Sc4In2AlN7 (space group Cm), neutral nitrogen vacancy defect (site 7 of 7), 42-site supercell; LDA; computed widest gap near the Fermi level 0.824 eV; computed gap between filled and empty levels 0.000 eV
Ga7P3As3Sb (space group Imm2), Sn substituting for As (site 2 of 3), 1 in 6; r²SCAN; computed widest gap near the Fermi level 0.581 eV; computed gap between filled and empty levels 0.000 eV
KLa2TaO6 (space group C2/m); r2SCAN0; computed widest gap near the Fermi level 6.351 eV; computed gap between filled and empty levels 6.351 eV
Rb2KCoH6 (space group Fm-3m); DSH; computed widest gap near the Fermi level 7.111 eV; computed gap between filled and empty levels 7.111 eV
Ga8P7As (space group P3m1), substitutional aluminum on the gallium site (site 6 of 8), 1 out of 24; HSE06; computed widest gap near the Fermi level 1.888 eV; computed gap between filled and empty levels 1.888 eV
ZrSnS3Se (space group C2/m), substitutional indium on the tin site (next to 4 S and 2 Se), 1 out of 4; mBEEF; computed widest gap near the Fermi level 0.628 eV; computed gap between filled and empty levels 0.000 eV
Mg2ZnO3 (space group I4/mmm); GGA-PBEsol; computed widest gap near the Fermi level 2.327 eV; computed gap between filled and empty levels 2.327 eV
Cd2Sn3ZnO6 (space group Cm), neutral cadmium vacancy defect (4-fold site), 24-site supercell; HSE06+D3(BJ); computed widest gap near the Fermi level 0.903 eV; computed gap between filled and empty levels 0.903 eV
Mg3InAlO6 (space group R3m), neutral O vacancy (site 6 of 6), 33-atom cell; HSE12s; computed widest gap near the Fermi level 2.423 eV; computed gap between filled and empty levels 2.423 eV
layered hexagonal MgMoN2, substitutional tellurium on the magnesium site, 1 out of 8; r2SCAN+rVV10; computed widest gap near the Fermi level 0.252 eV; computed gap between filled and empty levels 0.000 eV
Al4TeSe2S (space group P3m1); HSE03; computed widest gap near the Fermi level 1.145 eV; computed gap between filled and empty levels 1.145 eV
K2YSbTe4 (space group P2/m); HSE06; computed widest gap near the Fermi level 1.706 eV; computed gap between filled and empty levels 1.706 eV
thorium(IV) nitride (Th3N4) (space group R-3m), neutral nitrogen interstitial, 28-site supercell; HSE06; computed widest gap near the Fermi level 1.683 eV; computed gap between filled and empty levels 0.348 eV; net spin moment of the cell 1 μB; largest spin moment on one atom 0.240 μB; vs measured: undoped Th3N4 (R-3m): band gap = 1.7 eV
Ba2LaTaO6 (space group C2/m), substitutional rubidium on the barium site, 12.5% Rb doping; r²SCAN; computed widest gap near the Fermi level 4.214 eV; computed gap between filled and empty levels 0.000 eV
AgFeS2 (space group I-42d), neutral S-on-Ag antisite, 40-atom cell; PBE0 (remark: doubtful); computed widest gap near the Fermi level 1.337 eV; vs measured: AgFeS2 (I-42d): band gap = 0.88 eV (nanostructure, optical measurements on nanowire ensembles)
W4STe7 (space group P3m1), neutral tellurium vacancy defect (site 7 of 7), 36-site supercell; HSE06; computed widest gap near the Fermi level 0.237 eV; computed gap between filled and empty levels 0.237 eV
MoSSe, substitutional phosphorus on the selenium site in a sheet, 1 out of 12; r²SCAN; computed widest gap near the Fermi level 1.091 eV; computed gap between filled and empty levels 0.354 eV
pyrite-type GeN2, substitutional chlorine on the germanium site, 1 out of 8; PBEsol+SOC (remark: doubtful: the moment doesn't fit the electron count, so bands are partly filled on this k-mesh); computed widest gap near the Fermi level 0.577 eV; computed gap between filled and empty levels 0.000 eV
InSbSe3, Pb substituting for In in a sheet, 25% Pb; HSE06 (remark: doubtful); computed widest gap near the Fermi level 0.734 eV; net spin moment of the cell 0.500 μB; largest spin moment on one atom 0.075 μB
CsRbAuP (space group Amm2), Te substituting for P (6-fold site), 1 in 8; r2SCAN+D3(BJ); computed widest gap near the Fermi level 0.916 eV; computed gap between filled and empty levels 0.000 eV
CuH3NCl (space group I213); DD-r2SCANH; computed widest gap near the Fermi level 5.107 eV; computed gap between filled and empty levels 5.107 eV
Cs2Li3GaO4 (space group Ibam); r2SCAN+D3(BJ); computed widest gap near the Fermi level 4.737 eV; computed gap between filled and empty levels 4.737 eV
LiPbBr3 (space group P21/m); DD-RSH-CAM; computed widest gap near the Fermi level 4.976 eV; computed gap between filled and empty levels 4.976 eV
HgZn3Se4 (space group Cm); LDA; computed widest gap near the Fermi level 0.216 eV; computed gap between filled and empty levels 0.216 eV
InGaAl2N4 (space group P3m1), neutral aluminum antisite on the gallium site (site 1 of 2), 48-site supercell; DD-r2SCANH; computed widest gap near the Fermi level 2.784 eV; computed gap between filled and empty levels 2.784 eV
CrGaB2O6 (space group R-3), substitutional nitrogen on the oxygen site, 1 out of 24; AM05 (remark: doubtful); computed widest gap near the Fermi level 1.145 eV
Mg3ZnO4 (space group Imm2); HSE06; computed widest gap near the Fermi level 3.882 eV; computed gap between filled and empty levels 3.882 eV
germanium(IV) sulfide (GeS2) (space group I-42d), substitutional copper on the germanium site, 1 out of 10; HSE06; computed widest gap near the Fermi level 2.477 eV; computed gap between filled and empty levels 0.210 eV; net spin moment of the cell 1 μB; largest spin moment on one atom 0.121 μB; vs measured: undoped GeS2 (phase not stated): band gap = 3.4 eV
Tl2PbHfS4 (space group C2/c), neutral hafnium antisite on the lead site, 32-site supercell; HSE06 (remark: doubtful: the moment doesn't fit the electron count, so bands are partly filled on this k-mesh); computed widest gap near the Fermi level 1.016 eV; computed gap between filled and empty levels 0.000 eV; net spin moment of the cell 1 μB; largest spin moment on one atom 0.298 μB
chalcopyrite silver indium diselenide, substitutional silicon on the silver site, 1 out of 10; r2SCAN+D3(BJ) (remark: doubtful); computed widest gap near the Fermi level 0.508 eV; vs measured: undoped AgInSe2 (chalcopyrite, I-42d): band gap = 1.2 eV (298 K)
Bi2MoO6 (space group P42/mnm); HISS; computed widest gap near the Fermi level 2.463 eV; computed gap between filled and empty levels 2.463 eV; vs measured: Bi2MoO6 (aurivillius, Pca21): band gap = 2.7 eV
Pb2STe (space group P1), substitutional phosphorus on the sulfur site (site 2 of 3), 1 out of 6; HSE06; computed widest gap near the Fermi level 0.575 eV; computed gap between filled and empty levels 0.000 eV